crystal, symmetry, case, theory, remark, result, expt.
monoclinic Mo₂Si₅Ti₄, "C2/c, monoclinic", "substitutional germanium on the silicon site (next to 4 Mo, 3 Si and 3 Ti), 1 in every 20 substituted", hybrid DFT (HSE06), -, N(E) within ~0.4 eV of E_F 0.311 states/eV per atom, -
tetragonal Ga₂SiTe, "I4̄2d, tetragonal", -, PET-OMat-S+D3(BJ) (machine-learned potential), -, G_Hill 29.48 GPa; polycrystalline Young's modulus (Hill) 74.51 GPa; elastic modulus C11 79.18 GPa; elastic modulus C12 40.46 GPa; elastic modulus C13 38.56 GPa; elastic modulus C33 79.52 GPa, -
AlB2-type B₂V, "P6/mmm, hexagonal", -, SevenNet-l3i5 (machine-learned potential), -, volume per atom 7.9 Å³ per atom, volume 7.82 Å³/atom (diffraction)
orthorhombic FeNi₈Pd₆Pt, "Cmmm, orthorhombic", -, DFT (PBEsol), -, theoretical band gap 0.00 eV, -
orthorhombic Co₂Nb, "Cmcm, orthorhombic", -, MACE-MPA-0 (machine-learned potential), -, volume per atom 12.8 Å³ per atom, Co2Nb (Fd-3m): volume 12.95 Å³/atom (diffraction)
Sn3Si4, C2/m, -, MS-PBEl, -, N(E) within ~0.4 eV of E_F 0.028 states/eV per atom, -
Pb4S3Se, P2/m, "neutral Se-on-S antisite (site 2 of 3), 32-atom cell, from the pure elements", DFT (LDA), doubtful: it includes the strain energy of another functional's geometry, formation energy E_f 0.08 eV, -
orthorhombic Pb₂S₃Sn, "Pmmn, orthorhombic", -, PET-MAD-S 1.6 (machine-learned potential), -, volume per atom 26.6 Å³ per atom, -
monoclinic LaPt₈Sr₃, "Cm, monoclinic", "neutral lanthanum-on-strontium antisite defect (next to 1 La, 12 Pt and 3 Sr), 36-atom supercell", hybrid DFT (HSE06), -, N(E) within ~0.4 eV of E_F 0.518 states/eV per atom, -
tetragonal AuMg₂Rh, "P4/mmm, tetragonal", "(110) surface plane, slab thickness = 11.4 Å", hybrid DFT (HSE06), -, theoretical band gap 0.00 eV, -
tetragonal K₂NaNbSe₄, "I4̄2m, tetragonal", "(001) surface plane, slab thickness = 10.9 Å", hybrid DFT (HSE06), -, E_vac − E_CBM 3.55 eV, -
monoclinic O₄TaTi, "P2/c, monoclinic", "(001) surface plane, slab thickness = 7.5 Å", DFT (PBEsol), -, total magnetic moment per atom 0.17 μ_B/atom, -
orthorhombic AgAu₂In₂, "Pmmn, orthorhombic", -, DFT (PBEsol), -, N(E) within ~0.4 eV of E_F 0.339 states/eV per atom, -
ScPdP, Pnma, "(001) surface, 3.7 Å film", hybrid DFT (HSE06), -, E_vac − E_CBM 3.48 eV, -
rhombohedral PS₂Zr₂, "R3̄m, rhombohedral", "2D slab, 2-layer", HSE06+D3(BJ), -, theoretical band gap 0.00 eV, -
In2Au2Sn, P-3m1, "(0001) surface, 12.8 Å film", rev-vdW-DF2, -, theoretical band gap 0.00 eV, -
monoclinic MgN₆Ti₅, "C2/m, monoclinic", "(010) surface plane, slab thickness = 4.5 Å", hybrid DFT (HSE06), doubtful: it includes the strain energy of another functional's geometry, surface energy per unit area 3.62 J/m2, -
monoclinic Bi₂Se₂Te, "Cm, monoclinic", -, DFT (LDA), -, enthalpy of formation -0.26 eV/atom, Bi2Se2Te (R-3m): formation enthalpy -128 kJ/mol
rhombohedral AgBiSn, "R3̄m, rhombohedral", -, DFT (LDA), -, N(E) within ~0.2 eV of E_F 0.292 states/eV per atom, -
SrLuCuSe3, Cmcm, -, DFT (r2SCAN), -, lattice parameter along the a axis 4.044 Å; cell parameter along the b axis 13.52 Å; unit-cell edge length c 10.43 Å, "a = 4.05, b = 13.457, c = 10.402 Å (on the paper's own axes)"
monoclinic Ba₅S₆Sr, "C2/m, monoclinic", -, SevenNet-0 (machine-learned potential), -, enthalpy of formation -2.13 eV/atom, -
tetragonal Pb₂SeTe, "I4₁/amd, tetragonal", -, SCAN, -, theoretical lowest direct bandgap 0.608 eV, "PbSe0.5Te0.5 (alloy, Fm-3m): band gap 0.3 eV (300 K, optical gap)"
hexagonal AlCrN₂Ti₄, "P6̄m2, hexagonal", "neutral aluminum-site vacancy, 32-atom supercell", DFT (PBEsol), -, "avg. 1NN radial relaxation around the defect (+ outward, − inward) -0.006 Å; largest atomic shift in the host crystal 0.039 Å", -
SrPdSb, I41md, "neutral Sb vacancy, 30-atom cell", DFT (LDA), -, N(E) within ~0.4 eV of E_F 0.472 states/eV per atom, -